| Crystal | Symmetry | Case | Theory | Remark | Volume [A^3/atom] | measured |
|---|---|---|---|---|---|---|
| SrCaCo4N4 | I422 | - | DFT (r2SCAN) | - | 14.4 | - |
| ZrMo5 | Cmmm | - | DFT (r2SCAN) | - | 16.4 | - |
| TaRuCu3Pt | Cc | - | PET-MAD-S 1.6 (machine-learned potential) | - | 13.4 | - |
| Ta3Pd | Pm-3n | - | EAM (force field) | - | 18.3 | - |
| AsNS2F6 | C2/m | at a pressure of 4 GPa | vdW-DF3-opt1 | - | 13.2 | - |
| Ba2ZrNbO6 | P4/mmm | - | DFT (PBEsol) | - | 14.1 | - |
| C14 TaCo2 | P63/mmc | +1.2% biaxial strain in the (10-10) plane | DFT (PBEsol) | - | 12.4 | unstrained TaCo2 (Fd-3m): volume 12.59 Å³/atom (diffraction) |
| Y6Rh2Al5GaGe4 | Amm2 | - | r²SCAN+D3(BJ) | - | 19.3 | - |
| YP5 | P21/m | - | DFT (PBEsol) | - | 19.5 | - |
| Lu2SnO | P4/nmm | - | DFT (PBEsol) | - | 20.1 | - |
| Cu4InGaAl2S8 | Amm2 | - | DFT (PBEsol) | - | 18.7 | - |
| Gd2S3-type Y2O3 | - | +0.8% equibiaxial strain in (001) | DFT (PBEsol) | - | 12.6 | unstrained Y2O3 (Ia-3): volume 14.91 Å³/atom (diffraction) |
| Ni7Ge | P-6m2 | +2.4% equibiaxial strain in (0001) | hybrid DFT (HSE06) | doubtful: the cell isn't fully relaxed | 12.0 | - |
| MgCd2Hg2Se5 | I-4m2 | +1.6% equibiaxial strain in (001) | PET-OMAD-S (machine-learned potential) | - | 28.2 | - |
| MnFe5Ni6 | Cmmm | - | MEAM (force field) | - | 11.5 | - |
| Fe3Pd | P2/m | - | BEEF-vdW | - | 13.2 | Fe3Pd (Pm-3m): volume 13.91 Å³/atom (diffraction) |